Simulation summary

bixbyite Lu2O3 / BEEF-vdW / cell volume per atom 14.5 Å^3/atom; vs experiment: volume 14.04 Å³/atom (diffraction)
MoBr3 (Pmmn, #59) / BEEF-vdW / cell volume per atom 33.0 Å^3/atom; vs experiment: volume 28.53 Å³/atom (diffraction)